DFT results

Bi2OS2 [P4/nmm] / HSE06 / computed least direct gap: 1.31 eV / computed band gap with spin-orbit coupling: 0.69 eV; vs measured: optical gap 0.99 eV (from a Tauc plot that assumes a direct transition, at an unstated temperature, by diffuse reflectance, on a powder)
W4CoNiB4 [Pmmm], (121)-oriented surface, no spin / r2SCAN / work function: 4.66 eV
Bi2Mn3InO11 [Pn-3] / HSE06 / volume: 10.6 Å³ per atom
NaSiO(OH)3 [P213] / r2SCAN+rVV10 / magnetic moment: 0.00 μB per atom
Nb8FeSi3 [P422] / r2SCAN / bulk modulus: 191 GPa
LiHg2InS4 [I-4], (101) surface / r2SCAN+rVV10 (remark: may be polar) / surface energy: 0.57 J/m²
Heusler Cu2TiIn [Fm-3m], (331) surface / r2SCAN / work function: 4.59 eV
KCu3Ni3Sc(P2O7)4 [P1] / r2SCAN+U / shear modulus: 57 GPa / Young's modulus: 147 GPa
Zr2Si (dizirconium silicide) [I4/mcm] / r2SCAN / formation energy: -0.83 eV per atom; vs measured: formation enthalpy -210 kJ/mol, or -0.724 eV/atom (298 K)
KNbO2 [Cm] / r2SCAN / bulk modulus: 122 GPa
Sc2Te3 (scandium(III) telluride) [Fddd] / r2SCAN / density: 5.17 g/cm³ / energy above competing phases: -52 meV/atom / cohesive energy: 4.42 eV/atom; vs measured: Sc2Te3 (phase not stated): density 5.29 g/cm³, cohesive energy 4.38 eV per atom (heats of formation)
Ta3V10S25 [P-3m1] / r2SCAN / shear modulus: 28 GPa / Young's modulus: 67 GPa